ZnCdMg2S4 (C2/m, monoclinic)
functional: MACE-MPA-0+D3(BJ) (machine-learned potential)
cell volume per atom: 17.5 Å³/atom

VMgAs2 (P63/mmc, hexagonal)
functional: DFT (PBE)
cell volume per atom: 18.2 Å³/atom

RbCl (rubidium chloride) (Pm-3m, cubic)
functional: DFT (LDA)
cell volume per atom: 27.1 Å³/atom
experiment: RbCl (Fm-3m): volume = 35.60 Å³/atom (diffraction)

AlGaN2 (P-6m2), 1 + 1 superlattice
functional: DFT (PBE)
cell volume per atom: 10.8 Å³/atom